DFT results

## iron molybdenum germanide (Fe₅MoGe₂) in P-4m2
PBEsol results
ν_VRH: 0.319
aggregate compressional wave velocity V_P: 5.934 km/s
transverse sound velocity v_t of the polycrystalline aggregate: 3.057 km/s
Debye temperature derived from elastic moduli: 444.4 K

## magnesium cadmium oxide (MgCd₃O₄) in P-43m
PBEsol results
ν_VRH: 0.405
aggregate compressional wave velocity V_P: 4.866 km/s
transverse sound velocity v_t of the polycrystalline aggregate: 1.948 km/s
Debye temperature derived from elastic moduli: 265.9 K

## zinc yttrium nitride (ZnY₃N) in Pm-3m
HSE06 results
ν_VRH: 0.192
aggregate compressional wave velocity V_P: 5.737 km/s
transverse sound velocity v_t of the polycrystalline aggregate: 3.542 km/s
Debye temperature derived from elastic moduli: 416.7 K

## MoIr₇ intermetallic in Fm-3m
HSE06 results
ν_VRH: 0.223
aggregate compressional wave velocity V_P: 5.912 km/s
transverse sound velocity v_t of the polycrystalline aggregate: 3.528 km/s
Debye temperature derived from elastic moduli: 481.5 K

## Ba2MgTe2Cl2 in I4/mmm
PBEsol results
remark: doubtful: two programs disagree under PBEsol
ν_VRH: 0.336
transverse sound velocity v_t of the polycrystalline aggregate: 1.629 km/s
Debye temperature derived from elastic moduli: 166.4 K

## InBi intermetallic in F-43m
PET-OMAD-S (machine-learned potential) results
ν_VRH: 0.318
aggregate compressional wave velocity V_P: 2.774 km/s
transverse sound velocity v_t of the polycrystalline aggregate: 1.434 km/s
Debye temperature derived from elastic moduli: 142.3 K
experiment: InBi (P4/nmm): Debye temperature = 120 K (single crystal, calorimetric, adiabatic heat-pulse calorimetry)

## magnesium indium fluoride (MgInF₆) in Fm-3m
LDA results
ν_VRH: 0.367

## F₆GeSr in Fm-3m
PBEsol results
ν_VRH: 0.334

## palladium thallium chloride (PdTl₂Cl₆) in Fm-3m
BLYP results
ν_VRH: 0.335
aggregate compressional wave velocity V_P: 2.134 km/s
transverse sound velocity v_t of the polycrystalline aggregate: 1.063 km/s
Debye temperature derived from elastic moduli: 114.0 K

## CMg₂OSc₆ in Fm-3m
PBEsol results
ν_VRH: 0.257
aggregate compressional wave velocity V_P: 7.061 km/s
transverse sound velocity v_t of the polycrystalline aggregate: 4.038 km/s
Debye temperature derived from elastic moduli: 506.5 K

## rocksalt NSc
r²SCAN results
ν_VRH: 0.187
aggregate compressional wave velocity V_P: 10.12 km/s
transverse sound velocity v_t of the polycrystalline aggregate: 6.281 km/s
Debye temperature derived from elastic moduli: 914.3 K
experiment: Debye temperature = 721 K

## Sr₃CaAu intermetallic in Pm-3m
vdW-DF-cx results
ν_VRH: 0.312
aggregate compressional wave velocity V_P: 3.311 km/s
transverse sound velocity v_t of the polycrystalline aggregate: 1.730 km/s
Debye temperature derived from elastic moduli: 164.6 K

## zirconium aluminum carbide (Zr₃AlC) in Pm-3m
PBEsol results
ν_VRH: 0.254
aggregate compressional wave velocity V_P: 6.702 km/s
transverse sound velocity v_t of the polycrystalline aggregate: 3.849 km/s
Debye temperature derived from elastic moduli: 485.3 K

## Pt₂AuZn intermetallic in Pmm2
PBEsol results
ν_VRH: 0.399
aggregate compressional wave velocity V_P: 3.869 km/s
transverse sound velocity v_t of the polycrystalline aggregate: 1.588 km/s
Debye temperature derived from elastic moduli: 216.3 K

## As₄Ge₃ in Fd-3m
PET-OMat-S (machine-learned potential) results
ν_VRH: 0.396
aggregate compressional wave velocity V_P: 3.691 km/s
transverse sound velocity v_t of the polycrystalline aggregate: 1.533 km/s
Debye temperature derived from elastic moduli: 181.3 K

## Y3ScO in Pm-3m
SG4 results
ν_VRH: 0.319

## Nb3AlC in Pm-3m
LDA results
ν_VRH: 0.433
aggregate compressional wave velocity V_P: 6.027 km/s
transverse sound velocity v_t of the polycrystalline aggregate: 2.065 km/s
Debye temperature derived from elastic moduli: 280.9 K

## LaZr₃ intermetallic in Pmm2
PBEsol results
ν_VRH: 0.328
aggregate compressional wave velocity V_P: 3.672 km/s
transverse sound velocity v_t of the polycrystalline aggregate: 1.859 km/s
Debye temperature derived from elastic moduli: 213.4 K

## rocksalt AsY
PET-OMAD-S (machine-learned potential) results
ν_VRH: 0.260
aggregate compressional wave velocity V_P: 5.168 km/s
transverse sound velocity v_t of the polycrystalline aggregate: 2.945 km/s
Debye temperature derived from elastic moduli: 339.0 K

## Co4PdPt3 in I4/mmm
PBEsol results
ν_VRH: 0.288
aggregate compressional wave velocity V_P: 5.170 km/s
transverse sound velocity v_t of the polycrystalline aggregate: 2.821 km/s
Debye temperature derived from elastic moduli: 399.6 K

## cadmium scandium oxide (CdSc₃O) in Pm-3m
HSE06 results
ν_VRH: 0.194
aggregate compressional wave velocity V_P: 6.464 km/s
transverse sound velocity v_t of the polycrystalline aggregate: 3.982 km/s
Debye temperature derived from elastic moduli: 505.2 K

## FO₄Rb₃S in P-43m
PBEsol results
ν_VRH: 0.283
aggregate compressional wave velocity V_P: 3.817 km/s
transverse sound velocity v_t of the polycrystalline aggregate: 2.099 km/s
Debye temperature derived from elastic moduli: 258.2 K

## Ba₂SrY intermetallic in Cmmm
PBEsol results
ν_VRH: 0.244
aggregate compressional wave velocity V_P: 2.581 km/s
transverse sound velocity v_t of the polycrystalline aggregate: 1.502 km/s
Debye temperature derived from elastic moduli: 138.3 K

## Hf3TaN in Pm-3m
PBEsol results
ν_VRH: 0.258
aggregate compressional wave velocity V_P: 4.768 km/s
transverse sound velocity v_t of the polycrystalline aggregate: 2.724 km/s
Debye temperature derived from elastic moduli: 349.9 K

## lanthanum aluminum sulfide (La₃AlS) in Pm-3m
optB88-vdW results
ν_VRH: 0.298
aggregate compressional wave velocity V_P: 4.260 km/s
transverse sound velocity v_t of the polycrystalline aggregate: 2.284 km/s
Debye temperature derived from elastic moduli: 237.2 K

## CsCl-type AlSc
PBEsol results
ν_VRH: 0.268

## CoNi3Cu8 in P-3m1
PBEsol results
ν_VRH: 0.327
aggregate compressional wave velocity V_P: 5.528 km/s
transverse sound velocity v_t of the polycrystalline aggregate: 2.805 km/s
Debye temperature derived from elastic moduli: 421.4 K

## NaCl-type BaO
PBEsol results
ν_VRH: 0.293
aggregate compressional wave velocity V_P: 4.566 km/s
transverse sound velocity v_t of the polycrystalline aggregate: 2.473 km/s
Debye temperature derived from elastic moduli: 299.3 K
experiment: Poisson's ratio = 0.256 (rock salt, single crystal, 298 K, Hill average from single-crystal constants, ultrasonic pulse), longitudinal speed of sound = 4.489 km/s (rock salt, 280 K, adiabatic, Hill average of single-crystal constants, ultrasonic pulse), transverse speed of sound = 2.43 km/s (rock salt, 298 K, adiabatic, Hill average of single-crystal constants, ultrasonic pulse), Debye temperature = 320 K

## palladium aluminum gallium telluride (Pd₂AlGaTe₈) in P-1
r²SCAN results
ν_VRH: 0.347
aggregate compressional wave velocity V_P: 3.067 km/s
transverse sound velocity v_t of the polycrystalline aggregate: 1.483 km/s
Debye temperature derived from elastic moduli: 166.9 K

## ScTaAl₄ intermetallic in F-43m
HSE06 results
ν_VRH: 0.179
aggregate compressional wave velocity V_P: 6.868 km/s
transverse sound velocity v_t of the polycrystalline aggregate: 4.294 km/s
Debye temperature derived from elastic moduli: 552.5 K

## CoNi₂Fe₃ intermetallic in C2/m
PBEsol results
ν_VRH: 0.305
aggregate compressional wave velocity V_P: 5.891 km/s
transverse sound velocity v_t of the polycrystalline aggregate: 3.120 km/s
Debye temperature derived from elastic moduli: 470.2 K

## CsCl-type RhMg in Pm-3m
PBEsol results
ν_VRH: 0.287
aggregate compressional wave velocity V_P: 5.467 km/s
transverse sound velocity v_t of the polycrystalline aggregate: 2.987 km/s
Debye temperature derived from elastic moduli: 405.3 K